Mo2Al3 (I4/mmm), at 6 GPa by r2SCAN meta-GGA => volume 14.7 Å³/atom
C6H18Cr2N12 (R-3, no. 148), +1.6% uniaxial strain along [1-100], other dimensions held by HSE06 hybrid DFT => mean electron effective mass 3.06 m_e
Co8 Cr1 (I4/mmm, no. 139) by MEAM (force field) => bulk modulus 195 GPa
Ga2 Ir2 Sc1 Sr1 (P-3m1, no. 164) by optB88-vdW => formation energy -0.76 eV/atom
B4 Cr1 V1 (Pmma, no. 51), on the lattice of VWB4 by GGA-PBEsol => bulk modulus 194 GPa
NiAgCu6 (Pmm2), +1% biaxial strain in the (010) plane by PBEsol+DMFT => largest lasting moment of a d shell in the paramagnet 0.187 μB, largest instantaneous moment of a d shell 0.983 μB, mass enhancement of the quasiparticles 1.330
Co1 Sn8 (P-62m, no. 189) by GGA-PBEsol (remark: doubtful) => density of states within about 0.2 eV of the Fermi level 0.510 states/eV per atom
C1 S2 (Pnma, no. 62), at 1.5 GPa by MS-PBEl => calculated band gap 2.73 eV
Cr6SnSi (P3) by HSE06 hybrid DFT (remark: doubtful: it includes the strain energy of another functional's geometry) => energy relative to the Pm-3 order -17.41 meV/atom
Ag1 Co4 Ti3 (P3m1, no. 156) by PET-OMat-S (machine-learned potential) => formation energy 0.15 eV/atom
Fe5 Ru4 Si3 (Imm2, no. 44) by HSE06 hybrid DFT => density of states within about 0.4 eV of the Fermi level 0.178 states/eV per atom, spin polarisation near the Fermi level 14.21 %, largest spin moment on one atom 3.375 μB
AgCu2Sn4 (R-3m) by MS1 => density of states within about 0.2 eV of the Fermi level 0.397 states/eV per atom
SrAg2S2 (I4/mmm) by PBEsol+D3 => calculated band gap 0.63 eV
C14H14N4O6 (P-1, no. 2), -1.5% uniaxial strain along [100] by rVV10 (remark: without LO-TO splitting) => highest zone-center phonon frequency 3320 cm-1
Co1 Pd1 Zn6 (P4/mmm, no. 123), at 15 GPa by r2SCAN meta-GGA => lattice constant a 3.645 Å, lattice constant c 7.268 Å, density 9.586 g/cm³, mean distance to the nearest neighbour 2.530 Å, shortest distance from Zn to its first shell of neighbours 2.514 Å, longest distance from Zn to its first shell of neighbours 2.635 Å
O12 Pb2 W2 Y2 Zn1 (R-3, no. 148), +0.5% biaxial strain in the (0001) plane by HSE06 hybrid DFT => calculated band gap 3.75 eV
AgAl2Te4 (P-42m) by DFT-LDA => volume 30.0 Å³/atom
C4H5N3O2 (P1, no. 1), at 3 GPa by HSE06+D3(BJ) => calculated smallest direct gap 3.257 eV
Au1 Nb1 Rh1 (I4mm, no. 107) by r2SCAN meta-GGA => lattice constant a 3.374 Å, lattice constant c 8.648 Å, density 13.25 g/cm³, mean distance to the nearest neighbour 2.716 Å
β-quartz SiO2, +0.8% uniaxial strain along [0001] by DFT-LDA => calculated smallest direct gap 5.591 eV; vs experiment: unstrained SiO2 (P42/mnm): optical gap 8.75 eV (single crystal, 290 K, optical absorption threshold)
Mg1 Se2 Zn1 (I-42d, no. 122) by MS1 => formation energy -1.01 eV/atom
Al1 Fe1 Pt1 (P6_3/mmc, no. 194) by BEEF-vdW => bulk modulus 154 GPa
FeSi2 (Fm-3m) by MS-B86bl => density of states within about 0.2 eV of the Fermi level 0.875 states/eV per atom, mean Fermi velocity 4.134 10⁵ m/s
Cd4 S1 Te4 Zn1 (Cm, no. 8) by r2SCAN meta-GGA => hole mass (harmonic mean over directions) 0.230 m_e
Hf3 Rh1 Sb2 Zr3 (P-62m, no. 189) by HSE06 hybrid DFT (remark: doubtful: it includes the strain energy of another functional's geometry) => formation energy -0.79 eV/atom
Hf1 Ir5 Sn4 (P4/mmm, no. 123) by OFR2 => formation energy -0.15 eV/atom
Fe3 Nb2 Sn2 (R3m, no. 160) by AM05 => formation energy -0.21 eV/atom
Ag2 Au1 In2 (I4mm, no. 107) by r2SCAN meta-GGA => volume 20.0 Å³/atom
Ni1 Pd2 Ta1 (I4/mmm, no. 139) by r2SCAN meta-GGA => elastic Debye temperature 374.5 K
As4 B1 In3 (Imm2, no. 44) by PET-MAD-S 1.6 (machine-learned potential) (remark: without LO-TO splitting) => highest zone-center phonon frequency 832 cm-1
ferrocene (C10H10Fe) (P2_1/c, no. 14), at 4 GPa by r2SCAN+D3(BJ) => volume 7.4 Å³/atom
Tl2Al2Se3Te (Pm) by SevenNet-l3i5+D3(BJ) (machine-learned potential) => shear modulus (Hill average) 10.41 GPa, Young's modulus (Hill average) 27.02 GPa, Poisson's ratio (Hill average) 0.298